First-principles data

[r2SCAN] TlF in Fm-3m: cell parameter a = 5.560 Å, D_calc = 8.633 g/cc, mean nearest-neighbour (NN) spacing = 2.780 Å; vs experiment: TlF (Pbcm): density = 8.23 g/cm³ (277 K)
[r2SCAN] ScRh4In3 in No. 166: average volume per atom = 16.4 Å³ per atom
[rMGGAC] Cr3NbHf2N6 in No. 156, at 10 GPa (remark: doubtful): calculated bandgap = 0.00 eV
[PET-OMat-S (machine-learned potential)] MnCoPd2Ni2 in P2/m, -0.75% uniaxial strain along [010]: total energy per atom referenced to zero strain = 0.398 meV atom⁻¹, σ (uniaxial, tension positive) = -1.338 GPa
[r2SCAN+rVV10] C5FeS5 in C2/c, at 4 GPa (remark: without LO-TO splitting): highest Γ-point phonon frequency = 1435 cm^-1
[v2-sregTM] Ir3Te4 in No. 166: mean density of states in a window of roughly ±0.2 eV centred on E_F = 0.923 states/eV per atom
[MACE-MPA-0 (machine-learned potential)] Ru5Ga3 in Cmmm: polycrystalline shear modulus in the Voigt-Reuss-Hill approximation = 77.41 GPa, E_VRH = 209.8 GPa, isotropic Poisson ratio (VRH) = 0.355, longitudinal sound speed in the polycrystalline material = 5.725 km s⁻¹, transverse elastic wave velocity in the polycrystal = 2.713 km s⁻¹, Debye temperature Θ_D from the average sound velocity = 376.2 K
[r2SCAN+D3(BJ)] monoclinic CBr4 in C2/c, at 4 GPa: wavenumber of the lowest-lying optical phonon at the Brillouin zone centre (negative if imaginary) = 23.28 cm^-1
[r2SCAN] RuSn2 in No. 140, -0.8% uniaxial strain along [100]: cell parameter along the c axis = 5.784 Å, D_calc = 9.581 g/cc, mean nearest-neighbour (NN) spacing = 2.784 Å, min. Ru–1NN distance = 2.784 Å, d_max from Ru to its first coordination shell = 2.892 Å, mean lateral strain ε_lat = 0.227 %; vs experiment: unstrained RuSn2 (I4/mcm): a = 6.389, c = 5.693 Å (diffraction)
[HSE06+D3] SiH2Br2 in C2/c, at 6 GPa: calculated smallest valence-to-conduction band gap at the same k-point = 5.809 eV
[PBEsol] hcp elemental cadmium (remark: doubtful: it relaxed to a cell whose proportions differ from the given one's by over 8%; without LO-TO splitting): highest Γ-point phonon frequency = 118 cm^-1
[AM05] BaLa2PdO5 in No. 127 (remark: doubtful): electron band mass = 3.49 m_e
[PBEsol] KCaClBr2 in Cmcm: wavenumber of the lowest-lying optical phonon at the Brillouin zone centre (negative if imaginary) = 39.04 cm^-1
[HSE06] Ti3Pd4Si4 in No. 71: calculated bandgap = 0.00 eV
[PBEsol] FeCoNi2 in No. 44: average volume per atom = 10.6 Å³ per atom
[SevenNet-0 (machine-learned potential)] Co3Ni in I4/mmm, +2% uniaxial strain along [110]: total energy per atom referenced to zero strain = 2.317 meV atom⁻¹, σ (uniaxial, tension positive) = 3.360 GPa
[r2SCAN] ZrNi4Sb in No. 216: mean density of states in a window of roughly ±0.2 eV centred on E_F = 0.324 states/eV per atom, spin polarization near the Fermi level = -71.52 %, highest spin moment of any atom = 0.319 Bohr magnetons
[M06-2X] silicon(IV) chloride in No. 217: calculated bandgap = 9.72 eV
[PBE0] MgSbAlTe4 in No. 82: calculated smallest valence-to-conduction band gap at the same k-point = 1.735 eV
[HLE17] C8H8O2Te2 in No. 2, at 1.5 GPa: mean density of states in a window of roughly ±0.4 eV centred on E_F = 0.095 states/eV per atom
[MACE-MPA-0 (machine-learned potential)] Pd3Co3Pt2Ni2 in No. 99: average volume per atom = 13.4 Å³ per atom
[PBEsol] TiAl7 in No. 225: average volume per atom = 15.9 Å³ per atom
[OFR2] Ni4HfSi3 in No. 35: average volume per atom = 12.9 Å³ per atom
[HSE06] NiGeO3 in No. 148, on the lattice of NiTiO3: magnetic moment per atom = 0.00 μB per atom
[r2SCAN+D3(BJ)] TaW3S5Te3 in No. 156, -0.75% biaxial strain in the (0001) plane: cell parameter a = 3.314 Å, cell parameter along the c axis = 26.02 Å, D_calc = 8.562 g/cc, mean nearest-neighbour (NN) spacing = 2.501 Å, min. Ta–1NN distance = 2.461 Å, d_max from Ta to its first coordination shell = 2.468 Å
[mBEEF] CClN in No. 59 (remark: doubtful): electron band mass = 1.02 m_e
[TM] Ti5Cd2 in C2/m: mean density of states in a window of roughly ±0.2 eV centred on E_F = 1.320 states/eV per atom
[r2SCAN+D3(BJ)] C4H6Cl10Si4 in No. 2 (remark: doubtful: the cell isn't fully relaxed): E_form = -0.89 eV/atom
[PBEsol] Ag3SiTe4 in Pmn21: E_form = -0.02 eV/atom
[HSE06] ZnSnS in No. 11, on the lattice of HgSnS: calculated bandgap = 0.00 eV
[r2SCAN] CsCl-type caesium bromide in No. 221, -1.6% biaxial strain in the (110) plane: calculated bandgap = 5.22 eV; vs experiment: unstrained CsBr (CsCl type, Pm-3m): band gap = 7.3 eV (mostly low-temperature values)
[PET-OMat-S+D3(BJ) (machine-learned potential)] ordered Cd0.4Zn0.6S0.4Te0.6 in No. 160, +2% biaxial strain in the (0001) plane: average volume per atom = 27.7 Å³ per atom